At the r²SCAN+U level, Co2NiO3 (space group P-3m1, No. 164) shows a largest atomic moment of 2.59 μB, a magnetisation of 0.00 T and a lead of parallel spins over the best other order of -81 meV per magnetic atom.
According to r²SCAN+rVV10, TlAgMn2Te4 (space group Imma) has a magnetic moment of 1.00 μB/atom.
At the r²SCAN+U level, FeMnF8 (space group Imm2, No. 44) shows a formation energy of -2.23 eV/atom.
According to r²SCAN, Cd2Ca3Sr3 (space group P4/mmm, No. 123) has a density of 3.17 g/cm³, an energy above competing phases of 23 meV/atom, a cohesive energy of 1.89 eV/atom and a states at Fermi level of 0.94 per eV per atom.
According to r²SCAN, AlNpB4 (space group Pbam, No. 55) has a density of 8.26 g/cm³, an energy above competing phases of 27 meV/atom, a cohesive energy of 5.92 eV/atom and a states at Fermi level of 0.22 per eV per atom.
According to r²SCAN, Pb2CdCa3 (space group P4/nmm, No. 129) has a theoretical band gap of 0.00 eV.
At the r²SCAN+rVV10 level, Ni3TlRbS4 (space group R3m, No. 160) shows a volume of 22.2 Å³/atom.
At the r²SCAN level, λ-MnO2 shows a largest atomic moment of 2.50 μB, a magnetisation of 0.00 T and a lead of parallel spins over the best other order of -8 meV per magnetic atom. In experiments on MnO2 (rutile, P42/mnm), the ordered moment is 2.34 μB (for Mn, neutron scattering).
According to r²SCAN, Fe4Tl2O7 (space group Cm, No. 8) has a largest atomic moment of 3.47 μB, a magnetisation of 0.00 T and a lead of parallel spins over the best other order of -215 meV per magnetic atom.
According to r²SCAN+U, double perovskite RuCoLa2O6 has a density of 7.10 g/cm³ and an energy above competing phases of -25 meV/atom.
At the r²SCAN+U level, spinel MnCo2O4 shows a largest atomic moment of 3.92 μB, a magnetisation of 0.00 T and a lead of parallel spins over the best other order of -18 meV per magnetic atom. Experimentally, it has a saturation moment per atom of 0.014 μB (spinel).
At the r²SCAN level, FeNiLi3O5 (space group C2, No. 5) shows a formation energy of -1.73 eV/atom.
At the r²SCAN+rVV10 level, YKO2 (space group R-3m, No. 166) shows a density of 4.20 g/cm³ and a cohesive energy of 5.81 eV/atom.
At the r²SCAN level, MnCN2 (space group Fdd2, No. 43) shows a magnetic moment of 0.00 μB/atom.
According to HSE06, Lu2OSe2 (space group P21/c) has a theoretical least direct gap of 3.40 eV.
According to r²SCAN, Co7Ge (space group Im-3m) has a largest atomic moment of 2.10 μB, a magnetisation of 1.67 T, a size of the spin polarisation at Fermi level of 58 % and a lead of parallel spins over the best other order of 123 meV per magnetic atom.